We ran r²SCAN+rVV10 on La$_{5}$Ge$_{3}$ in C2/m (NSP calculation) and found that its volume per atom is 29.8 Å³/atom.
When NaGd$_{3}$N$_{2}$F$_{4}$ in P-3m1 is calculated with DFT (PBE), the total magnetic moment per atom is 0.00 μB/atom.
We ran r2SCAN meta-GGA on C14 YMg$_{2}$ in P6$_{3}$/mmc and found that its ΔH$_{f}$ is -0.11 eV/atom. Measurements on YMg2 (P63/mmc) find a formation enthalpy of -42.61 kJ/mol (calorimetry).
When CsCuH$_{4}$ in I4/mcm is calculated with r2SCAN meta-GGA, the total magnetic moment per atom is 0.00 μB/atom.
We ran r²SCAN+U on WCl$_{3}$ in R-3c and found that its calculated electronic band gap is 3.06 eV.
When MgBe3V8O24 in P1 is calculated with r2SCAN meta-GGA, the ΔH$_{f}$ is -2.59 eV/atom.
When Cr$_{2}$O$_{3}$F in P1 is calculated with r²SCAN+U, the volume per atom is 9.9 Å³/atom.
When Ac$_{2}$NiH$_{6}$ in P2$_{1}$/m is calculated with r2SCAN meta-GGA, the ΔH$_{f}$ is -0.58 eV/atom.
When Cs$_{2}$NaP in P6$_{3}$/mmc is calculated with LAK, the ρ is 3.37 g cm⁻³.
We ran DFT (PBE) on Rb2NaYH6 in Fm-3m and found that its calculated direct band gap is 2.96 eV.
When Cu$_{5}$Fe$_{3}$Cr$_{2}$S$_{10}$ in P1 is calculated with HSE06 hybrid DFT, the volume per atom is 18.0 Å³/atom.
We ran r2SCAN meta-GGA on SrFe(CN)4 in C2/m and found that its volume per atom is 17.7 Å³/atom.
We ran r²SCAN+rVV10 on Rb2LiGaBr6 in Fm-3m and found that its volume per atom is 28.7 Å³/atom.
We ran r²SCAN+rVV10 on AgPb$_{2}$BiSe$_{4}$ in Cmmm and found that its bulk elastic modulus is 56 GPa.
We ran r2SCAN meta-GGA on Co$_{4}$P in P-42$_{1}$c and found that its ρ is 7.97 g cm⁻³, its cohesive energy is 4.52 eV/atom and its electronic DOS g(E$_{F}$) is 0.833 per eV per atom.
We ran r²SCAN+U on KTiF5 in Imma and found that its calculated direct band gap is 5.20 eV.